Simulation summary

MnCo2Ge (Fm-3m) / r2SCAN-L / net magnetic moment μ: 1.25 μB/atom; vs experimental value: saturation moment per atom 1.278 μB (saturation magnetisation)